When Co2Ag2CuRh (space group C2/m) is calculated with PET-OMat-S (machine-learned potential), the E$_{form}$ is 0.3 eV atom⁻¹. We ran GAM on Ba4Ni (space group Fdd2) (+2% biaxial strain in the (001) plane) and found that its average volume per atom is 56 Å3/atom. When B20 CoSi (space group #198) is calculated with GFN1-xTB (tight binding), the average volume per atom is 11 Å3/atom. When Rb$_{2}$TeBr$_{2}$Cl$_{2}$I$_{2}$ (space group #12) (ε_[010] = -4.5%, uniaxial) is calculated with TASK, the theoretical smallest direct gap is 2.831 eV. We ran r²SCAN on β-MoMgO$_{4}$ and found that its theoretical smallest direct gap is 4.086 eV. Measurements on it find a band gap of 4.97 eV (single crystal, optical absorption edge). When CaGeBr6 (space group Fm-3m) is calculated with PET-MAD-S 1.6 (machine-learned potential), the average volume per atom is 38 Å3/atom. When ordered Ba$_{0.5}$Sr$_{1.5}$Mg$_{2}$Bi$_{2}$S (space group #38) is calculated with HSE06, the theoretical smallest direct gap is 0.606 eV. We ran r²SCAN on Ir$_{3}$CoGe$_{2}$ (space group #187) (at p = 4 GPa) and found that its a-axis length is 4.141 angstrom, its lattice parameter c is 5.454 angstrom, its ρ is 16.01 g/cm^3, its mean nearest-neighbour distance is 2.470 angstrom, its shortest Ge nearest-neighbour distance is 2.391 angstrom and its maximum first-shell bond length around germanium is 2.391 angstrom. When CrNiCo4Al2 (space group R-3m) is calculated with r²SCAN, the magnetic moment is 0.8 μ_B/atom. We ran r²SCAN on Sn$_{5}$CdTe$_{6}$ (space group #12) and found that its average volume per atom is 32 Å3/atom. We ran PBEsol+DMFT on full-Heusler GaMnCo$_{2}$ ((001) plane strained biaxially by +3.6%) and found that its highest long-lived on-site d-electron moment in the paramagnetic (PM) phase is 3.252 Bohr magnetons and its largest unscreened (instantaneous) d-shell local moment is 3.473 Bohr magnetons. We ran PBEsol on InCuAu$_{2}$ (space group #59) and found that its lowest optical-branch frequency at the BZ center (negative for an imaginary mode) is 42.61 cm-1. We ran PBEsol on NiPtCo$_{5}$Fe$_{5}$ (space group #44) and found that its E$_{form}$ is 0.0 eV atom⁻¹. When Bi$_{2}$Te$_{3}$ (space group #11) is calculated with r²SCAN (remark: doubtful), the hole effective mass (harmonic mean over directions) is 0.568 m_0. In experiments on Bi2Te3 (R-3m), the hole mass is 0.21 m_e (300 K). We ran r²SCAN on PtNi$_{6}$Ge$_{4}$ (space group #156) and found that its mean density of states in a window of roughly ±0.4 eV centred on E$_{F}$ is 0.559 states/eV per atom. We ran PBEsol on ZrPoTe (space group #186) and found that its mean density of states in a window of roughly ±0.2 eV centred on E$_{F}$ is 0.359 states/eV per atom. We ran Hartree-Fock on BiZnSrF (space group #129) and found that its average volume per atom is 25 Å3/atom. When Ni$_{2}$CoTa (space group #38) ((001) plane strained biaxially by +3%) is calculated with LDA (VWN), the mean density of states in a window of roughly ±0.2 eV centred on E$_{F}$ is 0.468 states/eV per atom. We ran HSE06+D3 on GeIF$_{3}$ (space group #36) (at p = 3 GPa) (remark: doubtful) and found that its hole effective mass (harmonic mean over directions) is 1.511 m_0. When InScSe$_{3}$ (space group #11) is calculated with PBEsol, the ρ is 5.389 g/cm^3, the mean nearest-neighbour distance is 2.663 angstrom, the a-axis length is 6.531 angstrom, the b is 3.937 angstrom, the lattice parameter c is 9.794 angstrom and the β (conventional cell) is 103.9 deg. When AlFe$_{3}$ (space group #225) (ε_[110] = -0.75%, uniaxial) is calculated with HSE06, the mean density of states in a window of roughly ±0.2 eV centred on E$_{F}$ is 0.471 states/eV per atom, the spin polarisation of the electronic states near the Fermi level is -49.43 % and the largest local magnetic moment (spin contribution) is 2.877 Bohr magnetons. In the lab, unstrained AlFe3 (D03, Fm-3m) shows an ordered moment of 2.14 μB (for Fe, the other Fe site, not Fe1). We ran r²SCAN on ordered Hf$_{0.2}$Ti$_{0.8}$W (space group #123) and found that its E$_{form}$ is 0.2 eV atom⁻¹. We ran r²SCAN on CoPtRu6Si8 (space group Pm) and found that its magnetic moment is 0.1 μ_B/atom. When Pd$_{3}$Co$_{3}$Fe (space group #160) is calculated with MACE-MPA-0 (machine-learned potential), the average volume per atom is 13 Å3/atom.